r2SCAN+rVV10 gives CH$_{3}$N$_{3}$O$_{2}$S (space group P$\bar{1}$) (+1% uniaxial strain parallel to [001]) a calculated smallest direct gap of 4.578 eV.

MGGAC predicts that rhombohedral BiAlO3 (space group R3c) (-1.2% uniaxial strain along [11-20]) has a calculated smallest direct gap of 3.544 eV.

WC gives orthorhombic cesium lead tribromide (-2.4% uniaxial strain parallel to [010]) a calculated smallest direct gap of 2.898 eV.

HSE predicts that La3NbO7 (space group Cmcm) has a calculated smallest direct gap of 4.613 eV.

DSH gives Sn$_{2}$CdO$_{2}$I$_{2}$ (space group C2/m) (fixed Pb$_{2}$CdO$_{2}$I$_{2}$ cell) a calculated smallest direct gap of 2.858 eV.

HSE gives AuCd$_{2}$GaS$_{4}$ (space group I$\bar{4}$2m) a calculated smallest direct gap of 1.445 eV and a hole mass (harmonic mean over directions) of 0.525 m_e.

HSE predicts that AgCuS (space group Cmcm) (-2% biaxial strain in the (001) plane) has a calculated smallest direct gap of 0.738 eV. In the lab, unstrained AgCuS (room-temperature orthorhombic (beta), Cmc21) shows a band gap of 0.9 eV (optical diffuse reflectance).

HSE gives MgBe$_{3}$Te$_{4}$ (space group P$\bar{4}$3m) a calculated smallest direct gap of 2.791 eV.

HSE06+D3(BJ) predicts that LuZnPTe (space group R$\bar{3}$m) has a calculated smallest direct gap of 0.708 eV.

GW (G0W0 from HSE06) gives wurtzite zinc(II) selenide (space group P6$_{3}$mc) (-2.25% [1$\bar{1}$00] uniaxial strain, lateral dimensions fixed) a calculated smallest direct gap of 2.898 eV. When ZnSe (P63mc) is measured, the band gap is 2.87 eV (at 15 K, by transmission spectroscopy, on a single crystal).

LDA predicts that Li$_{2}$CdSTe (space group P3m1) (+4.5% biaxial strain in (0001), no Poisson relaxation) has a calculated smallest direct gap of 1.289 eV.

HISS gives C$_{6}$H$_{4}$S$_{4}$ (space group P2$_{1}$/c) a calculated smallest direct gap of 2.624 eV and a hole mass (harmonic mean over directions) of 1.973 m_e.